* tetragonal Na4AsBr (I4/mmm, tetragonal), -3% equibiaxial strain in (001), other strain components zero: vdW-DF-C09 (remark: without LO-TO splitting) top zone-centre optical mode 255 1/cm
* ZrSn3S8 (P-3m1): rVV10 calculated electronic band gap 0.88 eV
* trigonal MgZnSSe (P3m1, trigonal): HSE06@PBE calculated electronic band gap 2.93 eV
* monoclinic MgZnO2 (C2, monoclinic): GGA-PBEsol shortest Mg–neighbor distance in the first coordination shell 1.965 Å, maximum distance from Mg to its first-shell neighbors 1.976 Å
* K3Na3Bi2 (P-6m2): r²SCAN conduction-band effective mass 0.06 m_e
* CSi2O6 (C222): GGA-PBEsol (remark: doubtful) mh* (harmonic average over directions) 2.422 m_e
* trigonal Mg2PI (P3m1, trigonal), with the lattice vectors of Mg2PBr: GGA-PBE total (electronic + ionic) dielectric constant 11.3
* CuAl2B6 (C2/m), -3.6% biaxial strain in the (001) plane, other dimensions held: GGA-PBEsol (remark: doubtful) strain energy Es 35.56 meV/atom
* GaAs: WC (remark: doubtful: the gap is so narrow that the bands may be crossed or inverted) calculated electronic band gap 0.02 eV; vs expt.: band gap = 1.43 eV (bulk)
* tetragonal MgCdTe2 (P-4m2, tetragonal): GGA-PBE total (electronic + ionic) dielectric constant 9.9
* orthorhombic BaSrZr2O6 (Amm2, orthorhombic), [100], [010] shear strain component = +2.25%: GGA-PBEsol conduction-band effective mass 0.52 m_e
* B3 MgO: GW (G0W0@PBE) calculated electronic band gap 5.99 eV; vs expt.: MgO (magnesia, Fm-3m): band gap = 7.8 eV
* NaSb (P63/mmc), started as NiAs type: PBE+D3 enthalpy of formation 0.16 eV/atom; vs expt.: NaSb (P21/c): formation enthalpy = -66.11 kJ/mol (selected value of Hultgren et al.)
* Na4BaS2I2 (P4/mmm): PET-MAD-S 1.6 (machine-learned potential) enthalpy of formation -1.57 eV/atom
* cubic BaZrO3 (Pm-3m), -2% biaxial strain in the (111) plane: GGA-PBEsol atomic volume 14.3 Å3/atom; vs expt.: unstrained BaZrO3 (Pm-3m): volume = 14.73 Å³/atom (diffraction)
* trigonal Mg2Hg4S3Se3 (P3m1, trigonal): PET-MAD-S 1.6 (machine-learned potential) Voigt–Reuss–Hill shear modulus 14.93 GPa, Young's modulus (Voigt–Reuss–Hill average) 40.74 GPa, elastic constant C11 70.60 GPa, elastic constant C12 43.41 GPa, elastic constant C13 34.85 GPa, elastic constant C33 84.35 GPa